r²SCAN run on LaNi2Ge (P63/mmc, no. 194) finished: V/N = 18.1 Å3/atom
r²SCAN+rVV10 run on ZnGaSb2 (I-42d) finished: V/N = 27.7 Å3/atom
r²SCAN run on Sr5O4 (I4/m, no. 87) finished: V/N = 20.2 Å3/atom
r²SCAN+rVV10 run on La4GeSe2S (Imma, no. 74) finished: V/N = 28.2 Å3/atom
r²SCAN+rVV10 run on Cs2SeBr2F4 (I4/mmm, no. 139) finished: V/N = 24.0 Å3/atom
r²SCAN run on Y4Co4In (C2/m, no. 12) finished: V/N = 20.4 Å3/atom
r²SCAN run on CaBi2GaO6 (R3) finished: V/N = 13.7 Å3/atom
r²SCAN+rVV10 run on K2ThBr8 (C2/m) finished: V/N = 38.7 Å3/atom
r²SCAN run on Ti2Ni2Zn3 (R-3m, no. 166) finished: V/N = 13.8 Å3/atom
r²SCAN+U run on LiFeF5 (C2/c, no. 15) finished: V/N = 11.6 Å3/atom
r²SCAN run on Ca8PdAu2 (C2/m) finished: V/N = 34.4 Å3/atom
r²SCAN+rVV10 run on C30H30CoF6N6O2 (P-1, no. 2) finished: V/N = 9.5 Å3/atom; vs measured: volume 10.44 Å³/atom (293 K, diffraction)
r²SCAN run on Y2Zn15Ga2 (R-3m, no. 166) finished: V/N = 15.7 Å3/atom
r²SCAN run on YIr2Ge2 (I4/mmm, no. 139) finished: V/N = 17.5 Å3/atom
r²SCAN run on LaY2Ni2 (C2/c, no. 15) finished: V/N = 24.1 Å3/atom
r²SCAN run on UPdPt6 (P4/mmm) finished: V/N = 16.4 Å3/atom
r²SCAN run on Na2ZrGeSe4 (P2/m, no. 10) finished: V/N = 23.6 Å3/atom
r²SCAN run on MnCm6Si2S14 (P3, no. 143) finished: V/N = 21.7 Å3/atom
r²SCAN run on La2YInC (P4/mmm) finished: V/N = 27.4 Å3/atom
r²SCAN run on Mn5S8 (F-43m, no. 216) finished: V/N = 18.9 Å3/atom
r²SCAN run on Mg5In2Si2 (Cmce) finished: V/N = 21.2 Å3/atom
r²SCAN+rVV10 run on LiHgPaCl6 (P-31c, no. 163) finished: V/N = 33.8 Å3/atom
r²SCAN run on BaAu2Ge2 (I4/mmm) finished: V/N = 23.3 Å3/atom
r²SCAN run on Zr3NiIr2Al3 (P-62m, no. 189) finished: V/N = 16.8 Å3/atom